| Crystal | Symmetry | Case | lab value | Theory | Remark | Result |
|---|---|---|---|---|---|---|
| PtTe | R-3m | - | - | r2SCAN meta-GGA | - | cohesion energy 4.35 eV/atom |
| Yb2Ni12P7 | P-6 | - | - | HSE06+D3 | - | formation energy from the elements -0.9 eV/atom |
| CsCl-type caesium iodide | - | - | bulk modulus = 12.8 GPa (CsCl structure, 298 K, adiabatic) | PBE0 | - | bulk elastic modulus 10 GPa |
| Ni2HfGa | Fm-3m | - | - | revPBE | - | magnetization M 0.0 μ_B/atom |
| Co2MnSn | Fm-3m | - | volume = 13.57 Å³/atom (diffraction) | DFT (PBE) | - | cell volume per atom 13 Å^3/atom |
| calcite-type magnesium carbonate | - | - | volume = 9.32 Å³/atom (diffraction) | r2SCAN meta-GGA | - | cell volume per atom 9 Å^3/atom |
| RuIn3 | P4_2/mnm | structure relaxed at the r²SCAN level | - | QSGW | - | theoretical minimum direct energy gap 0.87 eV |
| zincblende zinc monosulfide | - | - | highest zone-centre phonon = 276.9 cm⁻¹ (inelastic neutron scattering at room temperature) | r2SCAN-L | without LO-TO splitting | maximum zone-center phonon frequency (no LO-TO splitting) 268 cm-1 |
| marcasite-type OsP2 | Pnnm | on the r2SCAN structure | band gap = 1.13 eV (powder, 298 K, diffuse reflectance) | PBE0 | - | theoretical band gap 2.1 eV |
| Tl2CeP2S7 | P2_1/c | - | - | revPBE+D3 | D3 may have made this false; it relaxed far from the starting structure | theoretical minimum direct energy gap 0.22 eV |
| Li2SO4·H2O | P2_1 | structure relaxed at the r²SCAN level | - | r2SCAN's gap plus its shift to 300 K, by r2SCAN's harmonic phonons, and in part a learned potential's expansion of a structure that it relaxed and DFT didn't | - | theoretical band gap 5.0 eV |
| Cu3Au-type ScPt3 | - | - | formation enthalpy = -380 kJ/mol | vdW-DF2 | - | formation energy from the elements -1.1 eV/atom |
| V2CAs | P6_3/mmc | - | - | revPBE+D3 | - | site-resolved spin magnetic moment of V 0.00 μB |
| diamond cubic Si | Fd-3m | - | zone-centre LO phonon = 520 cm⁻¹ (single crystal, wafer substrate, Raman) | r2SCAN+rVV10 | - | ω_max(Γ) with LO-TO splitting 521 cm-1 |
| Na2ZnGe2Se6 | I4/mcm | - | volume = 25.62 Å³/atom (293 K, diffraction) | DFT-LDA | - | cell volume per atom 24 Å^3/atom |
| trieuropium tetrasulfide | I-43d | - | - | optB88-vdW | - | site-resolved spin magnetic moment of Eu 6.45 μB |
| matlockite-type strontium chloride fluoride | - | - | a = 4.126, c = 6.958 Å | B3LYP | - | lattice parameter along the a axis 4.181 Å; c lattice constant 7.092 Å |
| bytízite (Cu3SbSe3) | - | - | - | HSE06, corrected for spin-orbit coupling | - | theoretical minimum direct energy gap 1.68 eV |
| cubic thallium monoiodide | - | - | zone-centre TO phonon = 52 cm⁻¹ (CsCl type) | rev-vdW-DF2 | without LO-TO splitting | maximum zone-center phonon frequency (no LO-TO splitting) 34 cm-1 |
| Cu2MgSiS4 | Pmn2_1 | structure relaxed at the r²SCAN level | band gap = 3.2 eV (orthorhombic) | DD-RSH-CAM with spin-orbit coupling | - | theoretical minimum direct energy gap 3.82 eV |
| chalcopyrite cadmium germanium diphosphide | I-42d | - | band gap = 1.72 eV (chalcopyrite, 298 K, direct) | B3LYP | - | theoretical band gap 1.5 eV |
| PbCl2-type thorium disulphide | Pnma | - | formation enthalpy = -626.3 kJ/mol (298 K) | BEEF-vdW, with its ensemble's spread | - | formation energy from the elements -2.1 eV/atom |
| B2 ScRu | Pm-3m | - | a = 3.203 Å (experimental lattice constant quoted from earlier work) | vdW-DF2 | - | lattice parameter along the a axis 3.275 Å |
| rhodium monosilicide | P2_1/c | - | volume = 13.04 Å³/atom (diffraction) | HSE06+D3 | - | cell volume per atom 12 Å^3/atom |